Simulation summary

With HSE06+D3, we obtain for orthorhombic BeSiN2 in Pna21 a unit-cell parameter a of 4.926 Å, a cell parameter along the b axis of 5.683 Å and a lattice parameter c of 4.622 Å. In experiments on it, a = 4.977, b = 5.747, c = 4.674 Å (diffraction, on the paper's own axes).